Computed values

With rev-vdW-DF2, we obtain for Ag incorporated on the Si sublattice in 1T-SiTe2 (No. 164) (1-in-9 replacement) a N(E) within ~0.4 eV of EF of 0.483 states/eV per atom.
Calculations on NbPt6Ta2W3 (No. 12) with r2SCAN yield a ρ of 19.15 g/cc, an average distance from each atom to its closest neighbor of 2.762 angstrom, a unit-cell parameter a of 7.821 angstrom, a unit-cell parameter b of 8.226 angstrom, a lattice parameter c of 6.185 angstrom and a conventional unit-cell parameter β of 108.4 deg.
Calculations on the (110) Cd2PoS surface (No. 122) (8.9 Å thick film) with optB88-vdW yield a CBM depth below vacuum of 4.11 eV.
With PBEsol, we obtain for Fe incorporated on the Si sublattice in CN4Si2 (No. 7) (1-in-8 replacement) (remark: doubtful: it relaxed to a cell whose proportions differ from the given one's by over 8%) a total spin magnetic moment of the cell of 4 μ_B and a highest spin moment of any atom of 2.752 μ_B.
Calculations on PdAu3In2 (C2/m) with PBEsol yield a volume per atom of 18.2 Å³ per atom.
With PET-OMAD-S (machine-learned potential), we obtain for P substituting for Se in Ba4BiSe2 (I41/amd) (1 in 8) a substitution energy of 1.06 eV.
Calculations on Mo2O8Zr (No. 12) with PBEsol yield a volume per atom of 16.4 Å³ per atom. As measured, Mo2O8Zr (C2/c) has a volume of 13.00 Å³/atom (diffraction).
With PBEsol, we obtain for NaP3Zn4 (No. 12) a volume per atom of 18.1 Å³ per atom.
Calculations on neutral interstitial N in LaSe5Y4 (No. 166) (pure-element reservoirs, 30-atom supercell) with PBEsol yield an E_f of -0.98 eV.
With r2SCAN+rVV10, we obtain for the (11-20) LaMgNi2P2 surface (No. 164) (5.9 Å thick film) a work function φ of 3.77 eV.
With r2SCAN+SOC, we obtain for Cd incorporated on the Zn sublattice (11-fold site) in AuIr2Zn4 (No. 65) (1-in-16 replacement) a N(E) within ~0.4 eV of EF of 0.309 states/eV per atom.
Calculations on a neutral Mo-on-Ti antisite (10-fold site) in B4Mo2Ti3W (No. 38) (pure-element reservoirs, 30-atom supercell) with OFR2 (remark: doubtful: it includes the strain energy of another functional's geometry) yield an E_f of 0.13 eV.
With r2SCAN+SOC, we obtain for the (110) surface of VPt (P4/mmm) (9.4 Å film) a N(E) within ~0.2 eV of EF of 0.987 states/eV per atom.
With r2SCAN, we obtain for ordered Cd0.4Hg0.6S0.4Se0.6 (No. 8) a ρ of 6.709 g/cc, an average distance from each atom to its closest neighbor of 2.599 angstrom, a unit-cell parameter a of 14.23 angstrom, a unit-cell parameter b of 4.296 angstrom, a lattice parameter c of 10.50 angstrom and a conventional unit-cell parameter β of 119.6 deg.
With MACE-MPA-0 (machine-learned potential), we obtain for the (10-11) Hf2Sc2Zr surface (No. 166) (8.2 Å thick film) a surface formation energy of 1.46 J/m^2.
Calculations on the (110) Ag2O2Pd surface (No. 12) (11.3 Å thick film) with HSE06 yield a theoretical Eg of 1.18 eV.